First-principles data

## LuAlO₃ in I4/mcm
GGA-PBE results
average ε_∞: 4.321
orientationally averaged refractive index in the long-wavelength limit: 2.079
refractive index difference n_e − n_o: 0.100
observed: LuAlO3 (Pnma): refractive index = 1.94 (298 K, Ce-activated)

## WMoTe4, P substituting for Te (site 2 of 4) in a sheet, 4.17% P
GGA-PBE results
remark: doubtful
vacuum work function: 4.43 eV

## TeS₃ in Im-3m, (111) facet, film thickness 6.4 Å
GGA-PBE results
DOS near E_F (about ±0.2 eV): 0.810 states/eV per atom

## TaNbCo6 in Fm-3m, Mo substituting for Ta, 1 in 4
rev-vdW-DF2 results
DOS near E_F (about ±0.4 eV): 0.987 states/eV per atom

## beta-Ge3N4 in P63/m
DFT-LDA results
volume: 11.9 Å^3/atom

## ZnCd₂WN₄ in Pc
DFT-LDA results
remark: doubtful: it includes the strain energy of another functional's geometry
enthalpy of mixing ΔH_mix from the Pmn21 end members Zn₃WN₄ and Cd₃WN₄: 0.284 meV atom⁻¹

## In in I4/mmm
GGA-PBE results
D_calc: 6.943 g/cm^3
mean nearest-neighbour (NN) distance of indium for a coordination number of 12: 3.390 angstrom
observed: density = 7.28 g/cm³ (face-centered tetragonal, 293 K)

## Ge₂BiSbTe₂Se₃ in Cm
AM05 results
remark: doubtful: it includes the strain energy of another functional's geometry
enthalpy of mixing ΔH_mix from the Cm end members Ge₂BiSbTe₅ and Ge₂BiSbSe₅: -1.183 meV atom⁻¹

## GaAlO₃ in R3c, (11-20) facet, film thickness 9.8 Å
PET-OMAD-S (machine-learned potential) results
surface formation energy: 1.75 J m-2

## HfSnZr2O6S2 in Fmm2, Ti substituting for Zr, 1 in 4
GGA-PBEsol results
lattice parameter a: 7.118 angstrom
cell parameter along the b axis: 7.489 angstrom
c-axis length: 12.88 angstrom
mean distance between the dopant and its 4 nearest neighbours: 1.885 angstrom
change in average atomic volume: -1.018 %

## MgGaAlO₄ in Imma
PBE+D4 results
computed width of the largest electronic gap close to E_F: 3.919 eV
computed occupied-unoccupied gap: 3.919 eV

## Zr₃NbC₄ in R-3m
GGA-PBE results
lattice parameter a: 3.286 angstrom
c-axis length: 32.24 angstrom

## Cd₂PI in P3m1, (11-20) facet, film thickness 10.9 Å
revTPSS results
computed energy band gap: 1.18 eV

## Cd₅SSe₂Te₂ in R3m, Sb substituting for Te (site 1 of 2), x_Sb = 25%
RPBE results
remark: doubtful
net magnetic moment of the simulation cell (spin only): 0.149 μ_B
largest local magnetic moment (spin contribution): 0.114 μ_B

## theta-Al2O3 in C2/m, (001) surface, 5.5 Å film
GGA-PBEsol results
surface formation energy: 1.16 J m-2
observed: Al2O3 (phase not stated): mean surface energy = 0.905 J/m² (face)

## Cu4OSe in P-43m
HSE06 hybrid DFT results
computed energy band gap: 2.56 eV

## In₂SeS in Cm, free-standing 2D crystal, 2 ML
PBE+D3(BJ) results
remark: doubtful
E_vac − E_CBM: 4.54 eV

## WMoN in R3m, (11-20) facet, film thickness 5.7 Å
GGA-PBEsol results
vacuum work function: 4.20 eV

## Ru₂GeSi, (100) thin film, approximately 10 Å thick, with Pb on the outermost Ge sites
GGA-PBEsol results
vacuum work function: 4.16 eV

## Mn₂GaAl₂Ge in P4mm
DFT-LDA results
DOS near E_F (about ±0.4 eV): 0.445 states/eV per atom
electron spin polarization in an energy window around E_F: -10.60 %
largest local magnetic moment (spin contribution): 2.224 μ_B

## CdHgSTe in P3m1
GGA-PBEsol results
volume: 29.6 Å^3/atom

## NiCu6, (001) film, about 8 Å thick ({311} on the underlying cubic axes), with Ag for the outermost Cu
GGA-PBEsol results
vacuum work function: 4.49 eV

## Sc3AlN4 in C2/m, (010) surface, 4.7 Å film
PET-OMAD-S (machine-learned potential) results
surface formation energy: 3.00 J m-2

## ZnTe, (110) facet, film thickness 10.6 Å
DFT-LDA results
IP: 5.27 eV
observed: ionisation energy = 5.76 eV ((110) face)